Simulation summary

Within Boltzmann equation in PET-MAD, on a structure that the potential relaxed and DFT didn't, scheelite SrWO4 in I41/a (temperature: 300) is found to have a share of the lattice thermal conductivity that is tunnelling between modes at 300 K by the Boltzmann equation in a learned potential of 8.52 %, a share of the heat-carrying phonons' scattering that is by four-phonon collisions at 300 K by the Boltzmann equation in a learned potential of 7.7 %, a free path beyond which half of the heat is carried at 300 K by the Boltzmann equation in a learned potential of 17.1 nm, a lattice thermal conductivity along a at 300 K by the Boltzmann equation in a learned potential of 3.20 W/(m K), a lattice thermal conductivity along b at 300 K by the Boltzmann equation in a learned potential of 3.20 W/(m K) and a lattice thermal conductivity along c at 300 K by the Boltzmann equation in a learned potential of 2.71 W/(m K). Measurements on it find a thermal conductivity of 3.133 W/(m K) (in the basal plane, 303.15 K, laser flash diffusivity with DSC specific heat) and a thermal conductivity of 2.95 W/(m K) (along c, at 303 K, by the laser flash method, on a single crystal).

Within Boltzmann equation in PET-MAD, on a structure that the potential relaxed and DFT didn't, tetragonal Cu2GaAlS4 in I-4, no. 82 (temperature: 300) is found to have a share of the lattice thermal conductivity that is tunnelling between modes at 300 K by the Boltzmann equation in a learned potential of 2.57 %, a share of the heat-carrying phonons' scattering that is by four-phonon collisions at 300 K by the Boltzmann equation in a learned potential of 15.7 %, a free path beyond which half of the heat is carried at 300 K by the Boltzmann equation in a learned potential of 205.2 nm, a lattice thermal conductivity along a at 300 K by the Boltzmann equation in a learned potential of 5.46 W/(m K), a lattice thermal conductivity along b at 300 K by the Boltzmann equation in a learned potential of 5.46 W/(m K) and a lattice thermal conductivity along c at 300 K by the Boltzmann equation in a learned potential of 5.49 W/(m K).

cubic magnesium monoxide (MgO) in Fm-3m, no. 225 (temperature: 300) was studied in Boltzmann equation in PET-MAD, on a structure that the potential relaxed and DFT didn't, where its share of the lattice thermal conductivity that is tunnelling between modes at 300 K by the Boltzmann equation in a learned potential equals 0.00 %, its share of the heat-carrying phonons' scattering that is by four-phonon collisions at 300 K by the Boltzmann equation in a learned potential equals 10.0 %, its free path beyond which half of the heat is carried at 300 K by the Boltzmann equation in a learned potential equals 34.3 nm, its lattice thermal conductivity along a at 300 K by the Boltzmann equation in a learned potential equals 53.96 W/(m K), its lattice thermal conductivity along b at 300 K by the Boltzmann equation in a learned potential equals 53.96 W/(m K) and its lattice thermal conductivity along c at 300 K by the Boltzmann equation in a learned potential equals 53.96 W/(m K). Experimentally, MgO (Fm-3m) has a thermal conductivity of 60 W/(m K) (295 K) and a thermal conductivity of 36 W/(m K) (filler material).

cubic La3ScO6 in Ia-3, no. 206 (temperature: 300) was studied in Boltzmann equation in PET-MAD, on a structure that the potential relaxed and DFT didn't, where its share of the lattice thermal conductivity that is tunnelling between modes at 300 K by the Boltzmann equation in a learned potential equals 17.72 %, its share of the heat-carrying phonons' scattering that is by four-phonon collisions at 300 K by the Boltzmann equation in a learned potential equals 3.1 %, its free path beyond which half of the heat is carried at 300 K by the Boltzmann equation in a learned potential equals 40.4 nm, its lattice thermal conductivity along a at 300 K by the Boltzmann equation in a learned potential equals 3.12 W/(m K), its lattice thermal conductivity along b at 300 K by the Boltzmann equation in a learned potential equals 3.12 W/(m K) and its lattice thermal conductivity along c at 300 K by the Boltzmann equation in a learned potential equals 3.12 W/(m K).

tetragonal CdZnS2 in I-42d, no. 122 (temperature: 300, grain: 20) was studied in Boltzmann equation in PET-MAD, on a structure that the potential relaxed and DFT didn't, where its share of the lattice thermal conductivity that is tunnelling between modes at 300 K by the Boltzmann equation in a learned potential equals 1.45 %, its share of the heat-carrying phonons' scattering that is by four-phonon collisions at 300 K by the Boltzmann equation in a learned potential equals 21.3 %, its free path beyond which half of the heat is carried at 300 K by the Boltzmann equation in a learned potential equals 178.7 nm, its lattice thermal conductivity along a at 300 K by the Boltzmann equation in a learned potential equals 9.90 W/(m K), its lattice thermal conductivity along b at 300 K by the Boltzmann equation in a learned potential equals 9.90 W/(m K) and its lattice thermal conductivity along c at 300 K by the Boltzmann equation in a learned potential equals 8.60 W/(m K).

monoclinic ScGaO3 in C2/m, no. 12 (temperature: 300) was studied in Boltzmann equation in PET-MAD, on a structure that the potential relaxed and DFT didn't, where its share of the lattice thermal conductivity that is tunnelling between modes at 300 K by the Boltzmann equation in a learned potential equals 1.55 %, its share of the heat-carrying phonons' scattering that is by four-phonon collisions at 300 K by the Boltzmann equation in a learned potential equals 4.5 %, its free path beyond which half of the heat is carried at 300 K by the Boltzmann equation in a learned potential equals 52.2 nm, its lattice thermal conductivity along a at 300 K by the Boltzmann equation in a learned potential equals 14.70 W/(m K), its lattice thermal conductivity along b at 300 K by the Boltzmann equation in a learned potential equals 28.57 W/(m K) and its lattice thermal conductivity along c at 300 K by the Boltzmann equation in a learned potential equals 16.89 W/(m K).

zinc-blende beryllium polonide (temperature: 300) was studied in Boltzmann equation in PET-MAD, on a structure that the potential relaxed and DFT didn't, where its share of the lattice thermal conductivity that is tunnelling between modes at 300 K by the Boltzmann equation in a learned potential equals 0.35 %, its share of the heat-carrying phonons' scattering that is by four-phonon collisions at 300 K by the Boltzmann equation in a learned potential equals 18.6 %, its free path beyond which half of the heat is carried at 300 K by the Boltzmann equation in a learned potential equals 165.4 nm, its lattice thermal conductivity along a at 300 K by the Boltzmann equation in a learned potential equals 51.40 W/(m K), its lattice thermal conductivity along b at 300 K by the Boltzmann equation in a learned potential equals 51.40 W/(m K) and its lattice thermal conductivity along c at 300 K by the Boltzmann equation in a learned potential equals 51.40 W/(m K).

Within Boltzmann equation in PET-MAD, on a structure that the potential relaxed and DFT didn't, monoclinic GeW2O8 in P2/c, no. 13 (temperature: 300) is found to have a share of the lattice thermal conductivity that is tunnelling between modes at 300 K by the Boltzmann equation in a learned potential of 4.01 %, a share of the heat-carrying phonons' scattering that is by four-phonon collisions at 300 K by the Boltzmann equation in a learned potential of 2.5 %, a free path beyond which half of the heat is carried at 300 K by the Boltzmann equation in a learned potential of 59.6 nm, a lattice thermal conductivity along a at 300 K by the Boltzmann equation in a learned potential of 9.47 W/(m K), a lattice thermal conductivity along b at 300 K by the Boltzmann equation in a learned potential of 8.62 W/(m K) and a lattice thermal conductivity along c at 300 K by the Boltzmann equation in a learned potential of 9.20 W/(m K).

Within Boltzmann equation in PET-MAD, on a structure that the potential relaxed and DFT didn't, Sn8Te7S in R3m (temperature: 300) is found to have a share of the lattice thermal conductivity that is tunnelling between modes at 300 K by the Boltzmann equation in a learned potential of 33.27 %, a share of the heat-carrying phonons' scattering that is by four-phonon collisions at 300 K by the Boltzmann equation in a learned potential of 19.7 %, a free path beyond which half of the heat is carried at 300 K by the Boltzmann equation in a learned potential of 4.8 nm, a lattice thermal conductivity along a at 300 K by the Boltzmann equation in a learned potential of 1.19 W/(m K), a lattice thermal conductivity along b at 300 K by the Boltzmann equation in a learned potential of 1.19 W/(m K) and a lattice thermal conductivity along c at 300 K by the Boltzmann equation in a learned potential of 1.15 W/(m K).

Within Boltzmann equation in PET-MAD, on a structure that the potential relaxed and DFT didn't, trigonal lithium calcium aluminium fluoride (LiCaAlF6) in P-31c, no. 163 (temperature: 300) is found to have a share of the lattice thermal conductivity that is tunnelling between modes at 300 K by the Boltzmann equation in a learned potential of 12.66 %, a share of the heat-carrying phonons' scattering that is by four-phonon collisions at 300 K by the Boltzmann equation in a learned potential of 6.6 %, a free path beyond which half of the heat is carried at 300 K by the Boltzmann equation in a learned potential of 19.4 nm, a lattice thermal conductivity along a at 300 K by the Boltzmann equation in a learned potential of 4.51 W/(m K), a lattice thermal conductivity along b at 300 K by the Boltzmann equation in a learned potential of 4.51 W/(m K) and a lattice thermal conductivity along c at 300 K by the Boltzmann equation in a learned potential of 4.77 W/(m K). As measured, it has a thermal conductivity of 5.5 W/(m K) (single crystal) and a thermal conductivity of 5.1 W/(m K) (single crystal, along c).

tetragonal indium tellurate (In2TeO6) in P4_2/mnm, no. 136 (temperature: 300) was studied in Boltzmann equation in PET-MAD, on a structure that the potential relaxed and DFT didn't, where its share of the lattice thermal conductivity that is tunnelling between modes at 300 K by the Boltzmann equation in a learned potential equals 2.23 %, its share of the heat-carrying phonons' scattering that is by four-phonon collisions at 300 K by the Boltzmann equation in a learned potential equals 6.7 %, its free path beyond which half of the heat is carried at 300 K by the Boltzmann equation in a learned potential equals 47.2 nm, its lattice thermal conductivity along a at 300 K by the Boltzmann equation in a learned potential equals 18.09 W/(m K), its lattice thermal conductivity along b at 300 K by the Boltzmann equation in a learned potential equals 18.09 W/(m K) and its lattice thermal conductivity along c at 300 K by the Boltzmann equation in a learned potential equals 13.78 W/(m K).

Within Boltzmann equation in PET-MAD, on a structure that the potential relaxed and DFT didn't, LiGeHAs2O8 in Pc (temperature: 300) is found to have a share of the lattice thermal conductivity that is tunnelling between modes at 300 K by the Boltzmann equation in a learned potential of 27.00 %, a share of the heat-carrying phonons' scattering that is by four-phonon collisions at 300 K by the Boltzmann equation in a learned potential of 15.0 %, a free path beyond which half of the heat is carried at 300 K by the Boltzmann equation in a learned potential of 20.1 nm, a lattice thermal conductivity along a at 300 K by the Boltzmann equation in a learned potential of 2.78 W/(m K), a lattice thermal conductivity along b at 300 K by the Boltzmann equation in a learned potential of 2.55 W/(m K) and a lattice thermal conductivity along c at 300 K by the Boltzmann equation in a learned potential of 2.22 W/(m K).